{"formula": "B3 beryllium telluride", "case": "[111] axis strained uniaxially by -2%", "xc": "GGA-PBEsol", "ν (Hill average)": 0.232, "longitudinal wave velocity of the polycrystalline aggregate [km/s]": 4.801, "v_t (polycrystal) [km/s]": 2.838, "Debye temperature Θ_D from the average sound velocity [K]": 335.2}
{"formula": "AlB2-type MgB2", "sg": "P6/mmm", "xc": "r²SCAN", "electronic DOS in a window of about ±0.2 eV centered on the Fermi energy [states/eV per atom]": 0.218, "average Fermi velocity [10⁵ m/s]": 8.698, "orientationally averaged unscreened plasma frequency [eV]": 7.116, "unscreened plasma energy in the basal plane [eV]": 7.294, "intraband plasma frequency ω_p (E ∥ c) [eV]": 6.746, "⟨ρλ⟩ (orientational average) [10⁻¹⁶ Ω m²]": 9.253, "experiment": "plasma energy = 6.3 eV (roughly, along c, from the spectral weight below 1.7 eV, at room temperature, by ellipsometry and reflectivity, on a single crystal), plasma energy = 6.3 eV (in the basal plane, 295 K, ellipsometry and reflectivity)"}
{"formula": "CuAl3", "sg": "P4/mmm", "xc": "GGA-PBE", "electronic DOS in a window of about ±0.2 eV centered on the Fermi energy [states/eV per atom]": 0.305, "average Fermi velocity [10⁵ m/s]": 10.12}
{"formula": "NbC", "sg": "P-6m2", "case": "on the lattice of NbN", "xc": "GGA-PBEsol", "remark": "without LO-TO splitting", "highest phonon wavenumber at q = 0 (without LO–TO splitting) [cm^-1]": 589, "experiment": "unstrained NbC (Fm-3m): zone-centre TO phonon = 17 THz, or 567 cm⁻¹ (zone-centre optical mode, TO and LO not distinguished)"}
{"formula": "Pb2SnS3", "sg": "I4/mmm", "xc": "GGA-PBE", "remark": "doubtful: it includes the strain energy of another functional's geometry", "formation energy [eV/atom]": -0.50}
{"formula": "rock-salt magnesium monoxide", "case": "(001) in-plane biaxial strain of +2.4%", "xc": "HSE06@PBE", "theoretical bandgap [eV]": 6.07, "experiment": "unstrained MgO (Fm-3m): band gap = 7.8 eV (direct)"}
{"formula": "SnSiO4", "sg": "I-4", "case": "-3.6% uniaxial strain along [001], other dimensions held", "xc": "GGA-PBEsol", "strain-induced change in total energy [meV per atom]": 3.024, "σ_uniaxial (tensile > 0) [GPa]": -1.119}
{"formula": "AgCuAl", "sg": "P3m1", "xc": "r²SCAN", "electronic DOS in a window of about ±0.2 eV centered on the Fermi energy [states/eV per atom]": 0.293, "average Fermi velocity [10⁵ m/s]": 9.396}